Benchmark for C6H16Ag2Br4N2 (P21/c)

Volume: calculated: r2SCAN+rVV10 11.65 Å³/atom | lab: 12.17 Å³/atom (293 K, diffraction)